Calculated properties

Ge by PBEsol → Voigt-Reuss-Hill Poisson ratio ν<sub>VRH</sub> 0.214, empirical Vickers hardness estimate 7.231 GPa, polycrystalline longitudinal elastic wave velocity v<sub>l</sub> 4.989 km s⁻¹, v<sub>t</sub> (polycrystal) 3.009 km s⁻¹, Debye temperature Θ<sub>D</sub> from the average sound velocity 349.3 K [measured: Poisson's ratio 0.278 (cubic), microindentation hardness 7.644 GPa, longitudinal speed of sound 5.18 km/s (293 K), transverse speed of sound 3.2 km/s (cubic), Debye temperature 378 K (diamond, 0 K)]
CdHgSTe (R3m) by Stillinger-Weber (force field) → average volume per atom 29.1 Å³ per atom
rhombohedral Bi<sub>2</sub>Se<sub>3</sub> (R-3m) by GFN1-xTB (tight binding) (remark: without LO-TO splitting) → highest-frequency Γ mode without LO–TO splitting 208 cm⁻¹ [measured: highest zone-centre phonon 174 cm⁻¹ (rhombohedral, Raman spectroscopy)]
GaAlSb<sub>2</sub> (R3m), (0001) biaxial strain, ε = -3% by LDA → average volume per atom 26.8 Å³ per atom
Ti<sub>2</sub>TaVSi<sub>4</sub> (Pmmm), -1.5% axial strain in the [010] direction by r2SCAN → average volume per atom 14.3 Å³ per atom
HfSSe (P3m1) by LDA → average volume per atom 22.0 Å³ per atom
Bi<sub>2</sub>RuFeO<sub>6</sub> (R3), (0001) biaxial strain, ε = -2.4% by PBE (remark: not the ground state) → lattice parameter a 5.527 Å, cell parameter along the c axis 14.38 Å, mass density 8.784 g/cm^3, average distance from each atom to its closest neighbor 2.071 Å, shortest bond length from Fe to its first coordination sphere 1.964 Å, longest center-to-vertex distance in the Fe coordination polyhedron 2.168 Å
InGa<sub>2</sub>AuSb<sub>4</sub> (Pmm2) by PBEsol (remark: doubtful) → near-Fermi-level density of states (DOS, window half-width ≈ 0.2 eV) 0.420 states/eV per atom
Cs<sub>2</sub>Sn<sub>2</sub>Cl<sub>3</sub>I<sub>3</sub> (P-4m2) by PBE → formation energy per atom -1.23 eV atom⁻¹
LiNbBr<sub>3</sub> (P6<sub>3</sub>/mmc) by SevenNet-l3i5 (machine-learned potential) (remark: doubtful: it relaxed to a cell whose proportions differ from the given one's by over 8%) → isotropic shear modulus μ (Hill approximation) 1.79 GPa, Young's modulus (Voigt–Reuss–Hill average) 5.21 GPa, second-order elastic constant C<sub>11</sub> 39.09 GPa, second-order elastic constant C<sub>12</sub> 33.50 GPa, second-order elastic constant C<sub>13</sub> 15.20 GPa, second-order elastic constant C<sub>33</sub> 16.33 GPa
SnBi (I-4m2), (100) biaxial strain, ε = +2.4% by r2SCAN → near-Fermi-level density of states (DOS, window half-width ≈ 0.2 eV) 0.530 states/eV per atom, average band velocity magnitude at E<sub>F</sub> 11.48 10⁵ m/s, half-trace of the in-plane stress tensor (compression negative) 1.196 GPa
Zr<sub>3</sub>VN<sub>4</sub> (Pm-3m), (001) biaxial strain, ε = +1% by PW91 → net magnetic moment μ 0.00 μB/atom
2H-SiC by MACE-MPA-0 (machine-learned potential) → average volume per atom 10.6 Å³ per atom [measured: volume 10.34 Å³/atom (diffraction)]
PbAl<sub>2</sub>HfO<sub>6</sub> (I-42m), under 10 GPa by PW91 → calculated E<sub>g</sub>^dir 3.326 eV
NiCoN2Cl2 (Amm2) by r2SCAN (remark: not the ground state) → calculated energy gap 0.00 eV
rhombohedral PbZrO<sub>3</sub> (R3m) by GW (G₀W₀@PBE) → calculated energy gap 3.53 eV